Simulation summary

- ordered GeS0.5Se0.5 [Pmc2_1, #26], 2D sheet, 1 layer: vdW-DF-cx E_vac − E_VBM 4.69 eV [observed: GeS0.5Se0.5 (alloy, Pnma): ionisation energy = 5.6 eV (XPS)]
- (11-20) GaIn2Sb3 surface [P3m1, #156], 4.5 Å film: AM05 (remark: doubtful: it includes the strain energy of another functional's geometry) surface energy γ 0.34 J m-2
- HfZrN2 [P-6m2], (11-20) surface, 6.3 Å film: PET-OMat-S (machine-learned potential) surface energy γ 1.89 J m-2
- ordered PbZr0.5Ti0.5O3 [Pmm2, #25]: GGA-PBE total (electronic + ionic) dielectric constant 144.5 [observed: PbZr0.5Ti0.5O3 (alloy): static permittivity = 1800]
- Zn2CaSi2 [Imm2, #44], point defect V_Si[0] (4-fold site), 25-atom cell, from the pure elements: PET-OMAD-S (machine-learned potential) ΔE_f 0.54 eV
- zinc-blende CdSe [F-43m]: GGA-PBEsol V/N 28.2 Å³ per atom [observed: CdSe (P63mc): volume = 28.05 Å³/atom (diffraction)]
- Zr2Hf4Se11S, 2D sheet: GGA-PBE (remark: doubtful: it includes the strain energy of another functional's geometry) ΔE_mix vs. isostructural 2D Hf2ZrS6 and 2D Hf2ZrSe6 -0.514 meV/atom
- Cu2Al3 [R-3m], (10-11) surface, 9.8 Å film: r²SCAN (remark: doubtful: it includes the strain energy of another functional's geometry) surface energy γ 1.17 J m-2
- zinc-blende cadmium sulfide: PW91 calculated direct band gap 1.092 eV [observed: band gap = 2.46 eV (zincblende, 298 K)]
- Ge2SiN4 [Pm]: HSE06@PBE calculated widest gap in the density of states around E_F 4.431 eV, calculated occupied-unoccupied gap 4.431 eV
- dicopper tin trisulfide [Cc, #9]: RPBE (remark: doubtful: it includes the strain energy of another functional's geometry) E_f -0.25 eV/atom [observed: formation enthalpy = -263.8 kJ/mol (powder, measured enthalpy of 2CuS + SnS reaction)]
- (11-20) Cd2AsCl surface [P3m1, #156], 4.4 Å film: r2SCAN+D3(BJ) E_vac − E_VBM 5.74 eV
- CsOs2O6 [I41/amd], neutral O vacancy, 36-atom cell: r²SCAN average DOS within approximately ±0.4 eV of the Fermi level 0.530 states/eV per atom
- Ba2N [R-3m], (10-11) surface, 6.7 Å film: AM05 surface energy γ 0.44 J m-2
- InN [F-43m]: GGA-PBEsol highest zone-center phonon frequency of the computed cell 560.5 cm-1
- Al3PAs2 [Imm2, #44], point defect V_Al[0] (next to 3 As and 1 P), 30-atom cell, from the pure elements: r²SCAN ΔE_f 4.81 eV
- ordered In0.25Ga0.25Al0.5N [Pm, #6], point defect Si_Ga, 1 in 4: GGA-PBE (remark: doubtful: it includes the strain energy of another functional's geometry) energy of substitution -0.46 eV
- antiperovskite InSc3N [Pm-3m, #221], point defect Pb_In, 25% Pb: GGA-PBE average DOS within approximately ±0.4 eV of the Fermi level 0.514 states/eV per atom
- GaAl4P4As [R3m]: DFT-LDA electron effective mass 0.33 m0
- (010) Al3YN4 surface [Cm, #8], 6.6 Å film: HSE06@PBE calculated direct band gap 3.178 eV
- InGaP2 [P3m1], neutral P-on-In antisite, 36-atom cell: r²SCAN average outward displacement of the defect's nearest neighbors -0.098 Å, max. displacement of host atoms 0.251 Å
- (110) SnLi2Pb surface [Fm-3m, #225], 7.4 Å film: PET-OMat-S (machine-learned potential) surface energy γ 0.49 J m-2
- BaCP2 [R-3m], (10-10) surface, 7.5 Å film: GGA-PBE CBM depth below vacuum 3.06 eV
- ordered Hf0.5Zr0.5C [R-3m, #166]: GGA-PBE V/N 12.8 Å³ per atom